DFT results

| formula | space group | case | functional | remark | result | experiment |
|---|---|---|---|---|---|---|
| tetragonal FrRbK2OI2 | I4mm | - | HSE06 | - | E_f -1.4 eV/atom | - |
| tetragonal Ti2PdSi2 | P4/mbm | - | MS-B86bl | - | calculated band gap E_g 0.0 eV | - |
| tetragonal PdNi2Tl | P4/mmm | - | HSE03 | doubtful | min. optical phonon freq. at Γ (imag. as negative) 83.42 cm-1 | - |
| orthorhombic WP2 | - | +1% biaxial strain in the (001) plane | HSE06 | - | calculated band gap E_g 0.0 eV | unstrained WP2 (Cmc21): band gap = 0 eV (a metal, no gap) |
| orthorhombic Hf2SnNbO8 | Cmm2 | - | r2SCAN | - | density ρ 7.801 g/cm^3; mean nearest-neighbour distance 2.053 angstrom; unit-cell edge length a 6.795 angstrom; length of lattice vector b 6.833 angstrom; lattice parameter c 6.388 angstrom; average nearest-neighbor distance at the 6-coordinate Nb site 2.045 angstrom | - |
| rhombohedral Na2Li2CaP2 | R-3m | -1.6% uniaxial strain along [1-100] | r2SCAN | - | lattice parameter c 24.64 angstrom; density ρ 1.988 g/cm^3; mean nearest-neighbour distance 2.694 angstrom; minimum first-shell distance around P 2.493 angstrom; distance from phosphorus to the furthest atom in its first coordination sphere 2.530 angstrom; avg. transverse strain ε_T 0.365 % | - |
| tetragonal Ag2CdSiSe4 | I-42m | +0.5% uniaxial strain along [001] | PBEsol | without LO-TO splitting | highest-frequency Γ mode without LO–TO splitting 400 cm-1 | - |
| hexagonal ZrNbMoN3 | P6322 | - | HSE06 | - | volume per atom 11 Å³ per atom | - |
| monoclinic ZnHgSe2 | Cm | +2% uniaxial strain along [001] | Stillinger-Weber (force field) | - | E_strain 1.891 meV per atom; uniaxial normal stress (compression negative) 1.226 GPa | - |
| monoclinic Cd3ZnS3Te | Pm | -1% biaxial strain in the (010) plane | PBEsol | - | volume per atom 25 Å³ per atom | - |
| monoclinic Pb3SnSSe3 | Cm | - | PET-MAD-S 1.6 (machine-learned potential) | - | E_f -0.6 eV/atom | - |
| monoclinic BaCa4O5 | C2/m | - | r²SCAN0 | - | calculated band gap E_g 5.7 eV | - |
| rhombohedral CuSnAsSe | R3m | - | PBEsol | - | c33 116.3 GPa; c44 20.05 GPa; Poisson's ratio (Voigt–Reuss–Hill average) 0.325; polycrystalline longitudinal sound velocity 4.064 km s⁻¹; transverse wave speed c_T in a polycrystalline solid 2.069 km s⁻¹; Θ_D (elastic) 239.8 K | - |
| tetragonal BiGaO2S | P4mm | - | HSE06 | - | calculated band gap E_g 2.4 eV | - |
| orthorhombic LaCuPt2Zn2 | Cccm | - | PBEsol | - | DOS near E_F (about ±0.4 eV) 0.423 states/eV per atom; VRH shear modulus G 62.65 GPa; Young's modulus (Voigt–Reuss–Hill average) 163.6 GPa; maximum zone-centre vibrational frequency of the computational cell 275.0 cm-1; Poisson's ratio (Voigt–Reuss–Hill average) 0.306; polycrystalline longitudinal sound velocity 4.369 km s⁻¹ | - |
| monoclinic Ge2SSe3 | Cm | - | QSGW | - | calculated direct gap E_g,dir 3.329 eV | - |